formula & space group & system & functional & remark & result & measured \\
\hline
beta-NbPt$_3$ & - & substitutional bismuth on the niobium site (Bi$_\text{Nb}$) (site 2 of 2), substituted fraction x = 1/8 & PBEsol & - & substitutional energy 2.97 eV & - \\
tetragonal In$_2$GaAsSb$_2$(100) surface & I-4m2 & slab thickness = 8.8 Å & PBEsol & - & electron affinity (EA) 4.03 eV & - \\
monoclinic InGaS$_2$ & Cm & two-dimensional crystal, layer count 2 & mBEEF & doubtful & E$_{vac}$ − E$_{VBM}$ 5.89 eV & - \\
hexagonal Y$_6$PdBi$_2$ & P-62m & - & r2SCAN+D3(BJ)-ATM & - & mean density of states in a window of roughly ±0.2 eV centred on E$_F$ 1.325 states/eV per atom & - \\
AgCuAl4 & P3m1 & (11-20) surface, 8.5 Å film & r2SCAN+rVV10 & - & work function 4.09 eV & - \\
trigonal Ti$_6$Ta$_2$Mo & P-3 & - & r2SCAN & - & mean density of states in a window of roughly ±0.2 eV centred on E$_F$ 0.932 states/eV per atom & - \\
B8 aluminum arsenide & - & substitutional tantalum on the aluminum site (Ta$_\text{Al}$), substituted fraction x = 1/18 & PBEsol & - & mean density of states in a window of roughly ±0.4 eV centred on E$_F$ 0.243 states/eV per atom & - \\
triclinic Nb$_2$W$_2$Se$_7$Te & P1 & - & mTASK & - & mean density of states in a window of roughly ±0.4 eV centred on E$_F$ 0.389 states/eV per atom & - \\
hexagonal Zr$_5$Pb$_3$P & P6$_3$/mcm & neutral zirconium-site vacancy (V$_\text{Zr}$) (17-fold site), 36-atom supercell & HSEsol & - & mean density of states in a window of roughly ±0.4 eV centred on E$_F$ 0.466 states/eV per atom & - \\
rhombohedral IGZO & R3m & substitutional iron on the indium site (Fe$_\text{In}$), substituted fraction x = 1/4 & r2SCAN & - & substitutional energy 1.02 eV & - \\
AgHg2InS4 & I-42m & neutral O interstitial, 32-atom cell & HSE06 & - & calculated widest DOS gap near the Fermi level E$_F$ 1.056 eV; calculated energy gap between occupied and unoccupied states 1.056 eV & - \\
tetragonal Rh$_{14}$CuAl & P4/mmm & neutral rhodium-site vacancy (V$_\text{Rh}$) (site 1 of 5), 32-atom supercell, elemental reference states & r2SCAN & - & defect formation energy 1.67 eV & - \\
orthorhombic CrMoPt$_2$Ni$_{12}$ & Cmmm & - & SevenNet-l3i5 (machine-learned potential) & - & polycrystalline shear wave velocity 2.444 km/s; Debye temperature from elastic wave velocities 360.7 K & - \\
Pb4Se3Te & Cmmm & Sb substituting for Te, 1 in 4 & HSE06 & - & calculated widest DOS gap near the Fermi level E$_F$ 0.387 eV; calculated energy gap between occupied and unoccupied states 0.000 eV & - \\
CdPbS2 & C2/m & - & SCAN+rVV10 & - & mean atomic volume 23.1 Å3/atom & - \\
Sc4RuCu2Ga & R-3m & Sn substituting for Ga, 1 in 4 & HSE06 & - & mean density of states in a window of roughly ±0.4 eV centred on E$_F$ 0.471 states/eV per atom & - \\
zircon-type lanthanum vanadate & - & - & HSE06 & - & calculated widest DOS gap near the Fermi level E$_F$ 4.677 eV; calculated energy gap between occupied and unoccupied states 4.677 eV & LaVO4 (monoclinic monazite, P21/c): band gap = 3.4 eV (powder, 300 K, diffuse reflectance) \\
orthorhombic Ca$_2$NbPt$_3$Ge$_4$ & C222 & substitutional aluminum on the germanium site (Al$_\text{Ge}$) (site 3 of 3), substituted fraction x = 1/12 & r2SCAN & - & substitutional energy 0.63 eV & - \\
monoclinic InAl$_2$N$_2$P & Cm & - & HISS & - & calculated widest DOS gap near the Fermi level E$_F$ 1.494 eV; calculated energy gap between occupied and unoccupied states 1.494 eV & - \\
Pt6ZnSb & P4/mmm & Pd substituting for Pt (next to 8 Pt, 2 Sb and 2 Zn), 1 in 24 & PBEsol & - & mean density of states in a window of roughly ±0.4 eV centred on E$_F$ 0.495 states/eV per atom & - \\
Ti2Ta & - & (10-11) film, about 9 Å thick, with Zr for the outermost Ti & N12-SX & - & mean density of states in a window of roughly ±0.2 eV centred on E$_F$ 0.986 states/eV per atom & - \\
AlSiCN & P3m1 & (11-20) surface, 9.3 Å film & HSEsol & - & electron affinity (EA) 2.77 eV & - \\
triclinic Au$_5$Ag$_4$Zn$_4$ & P-1 & neutral silver-site vacancy (V$_\text{Ag}$), 26-atom supercell, elemental reference states & LDA & doubtful: it includes the strain energy of another functional's geometry & defect formation energy 1.41 eV & - \\
monoclinic SrZn$_3$(100) surface & C2/m & slab thickness = 6.1 Å & BEEF-vdW & - & mean density of states in a window of roughly ±0.4 eV centred on E$_F$ 0.631 states/eV per atom & - \\
tetragonal Ta$_4$AlGe(100) surface & I422 & slab thickness = 12.5 Å & PBEsol & - & calculated E$_{gap}$ 0.00 eV & - \\
tetragonal In$_4$NPAs$_2$ & P-42m & neutral indium-site vacancy (V$_\text{In}$), 32-atom supercell & HSE06 & - & mean density of states in a window of roughly ±0.4 eV centred on E$_F$ 0.274 states/eV per atom & - \\
rhombohedral Sc$_4$PdNi$_2$Cu & R-3m & - & r2SCAN & - & mean density of states in a window of roughly ±0.4 eV centred on E$_F$ 0.646 states/eV per atom & - \\
orthorhombic Sn$_7$ZnO$_8$ & Amm2 & substitutional lead on the tin site (Pb$_\text{Sn}$) (site 2 of 5), substituted fraction x = 1/14 & HSE06+D3(BJ) & doubtful: it includes the strain energy of another functional's geometry & substitutional energy 0.46 eV & - \\
monoclinic ScSbSe$_2$Te & Cm & two-dimensional crystal, 1L & LDA & doubtful: it includes the strain energy of another functional's geometry & enthalpy of formation -0.86 eV/atom & - \\
SrTcO$_3$ & - & slab cut parallel to the (110) plane, ~10 Å thick, indexed on the ordered crystal's axes, outermost O replaced by S & HSE06 & - & calculated minimum direct energy gap 1.522 eV & - \\
VTiTaC3 & P3m1 & neutral O interstitial, 24-atom cell, from the pure elements & PBEsol & - & defect formation energy 2.65 eV & - \\
hexagonal TaAgS$_2$(10-10) surface & P6$_3$/mmc & slab thickness = 5.7 Å & PBEsol & - & E$_{surf}$ 1.12 J/m2 & - \\